DFT-HSE06 predicts that LaY3O6 in #8 has a calculated energy band gap of 5.51 eV.
DFT-PBEsol predicts that the (100) surface of Ni2MnGa in I4/mmm (5.6 Å film) has an electron work function of 4.49 eV.
RS-DDH predicts that neutral antisite Se on the S sublattice (SeS) in Pb2SSe in #129 (32-atom cell) has a calculated widest band gap in the vicinity of the Fermi level of 0.608 eV and a calculated electronic gap between occupied and empty levels of 0.608 eV. In experiments on undoped PbS0.5Se0.5 (alloy, Fm-3m), the band gap is 0.33 eV (300 K).
r²SCAN+D3(BJ)-ATM predicts that the (11-20) surface of NaHgF3 in R3c (11.7 Å film) has a surface energy γ of 0.44 J m-2.
PET-OMat-S+D3(BJ) (machine-learned potential) gives the (010) surface of MgBe2Te3 in Cc (18.9 Å film) a surface energy γ of 0.57 J m-2.
PBEsol+D3 predicts that a Se-on-O substitution (SeO) (next to 4 In) in In3AlO6 in #187 (1 in 18) (remark: doubtful: it includes the strain energy of another functional's geometry) has a substitutional energy of 2.71 eV.
DFT-PBEsol gives SrCaNi4F12 in #12 a formation energy from the elements of -2.38 eV per atom.
DFT-r2SCAN gives a neutral Te vacancy (site 3 of 3) in CsRbTe3 in Cc (30-atom cell, from the pure elements) (remark: doubtful: it includes the strain energy of another functional's geometry) a defect formation energy of 0.61 eV.
DFT-PBEsol predicts that a (0001)-cut slab of CoCu4 (about 10 Å thick ({111} on the underlying cubic axes), with Ru for the outermost Cu) has an electron work function of 5.60 eV.
PET-OMat-S (machine-learned potential) predicts that NbSi2C3(010) in #44 (9.7 Å film) has a surface energy γ of 1.78 J m-2.
r²SCAN+rVV10 gives BaPt2AsSb(010) in #11 (9.3 Å film) a DOS near EF (about ±0.2 eV) of 0.422 states/eV per atom.
DFT (LDA) predicts that CoCu3Sn6(001) in #14 (9.1 Å film) (remark: doubtful: it includes the strain energy of another functional's geometry) has a surface energy γ of 1.11 J m-2.
HISS+SOC gives a (10-10)-cut slab of InBiO2 (about 9 Å thick (on the ordered crystal's own axes)) a DOS near EF (about ±0.2 eV) of 0.146 states/eV per atom.
PET-OMAD-S (machine-learned potential) gives Ba3CuIn in #12 a formation energy from the elements of -0.13 eV per atom.
BEEF-vdW gives neutral antisite Pt on the Ni sublattice (PtNi) (site 1 of 2) in CoPtNi6 in #187 (24-atom cell, from the pure elements) (remark: doubtful: it includes the strain energy of another functional's geometry) a defect formation energy of 0.51 eV.
N12 predicts that the (100) surface of YZrBi in P4/nmm (4.3 Å film) (remark: doubtful: it includes the strain energy of another functional's geometry) has a surface energy γ of 1.31 J m-2.